compound	space group	system	theory	result	experimental value
monoclinic silicon(IV) bromide	C2/c	pressure: 8 GPa	revTPSS	theoretical smallest direct gap 4.366 eV	-
monoclinic C₅H₈Te₃	C2/c	pressure: 6 GPa	HISS+SOC	theoretical smallest direct gap 0.585 eV	-
rhombohedral GaBiTe₂	R3̄m	-	DFT (r2SCAN)	theoretical smallest direct gap 0.308 eV	-
delafossite LaCuO2	R-3m	-	MGGAC	theoretical smallest direct gap 2.824 eV	-
monoclinic CaZrTi₂O₇	C2	-	hybrid DFT (HSE06)	theoretical smallest direct gap 5.557 eV; hole effective mass (harmonic mean over directions) 2.100 mₑ	-
trigonal Mg₂HgZnS₄	P3m1	-	PBEsol+D3(BJ)	theoretical smallest direct gap 1.022 eV	-
monoclinic ditantalum pentoxide	C2/m	pressure: 12 GPa	hybrid DFT (HSE06)	theoretical smallest direct gap 3.622 eV; median ħω of optical transitions 9.513 eV	Ta2O5 (Amm2) at ambient pressure: band gap 4.0 eV (powder, diffuse reflectance)
rhombohedral PtZr₃S₆Se₂	R3̄m	under uniaxial strain of -1.6% in the [0001] direction	LAK	theoretical smallest direct gap 0.806 eV	-
monoclinic K₃Nb₂S₁₁	C2/c	-	DFT-PBEsol	theoretical smallest direct gap 1.431 eV	-
monoclinic GeCl₃F₃Si	C2/m	-	HSE06+D3	theoretical smallest direct gap 6.409 eV	-
InScAl2N4	I-4m2	on the lattice of YScAl2N4	M11	theoretical smallest direct gap 8.035 eV	-
dehydroxylated pyrophyllite (Al2Si4O11)	P-1	-	HSE06+D3	theoretical smallest direct gap 6.152 eV; hole effective mass (harmonic mean over directions) 3.987 mₑ	-
orthorhombic Ba₅SrTi₄O₁₄	Amm2	uniaxial ε_[001] = +1%, ε_⊥ = 0	hybrid DFT (HSE06)	theoretical smallest direct gap 3.365 eV	-
tetragonal Pb₃MgS₄	P4/mmm	-	hybrid DFT (HSE06)	theoretical smallest direct gap 0.826 eV	-
monoclinic Nb₂Re₂S₇Te	Pm	under uniaxial strain of +0.5% in the [010] direction	HSE06+D3	theoretical smallest direct gap 1.615 eV; E_strain 0.262 meV/atom; uniaxial stress (tension positive) 1.027 GPa	-
monoclinic Al₈N₄AsP₃	Cm	under uniaxial strain of +2.25% in the [010] direction	optB88-vdW	theoretical smallest direct gap 0.236 eV	-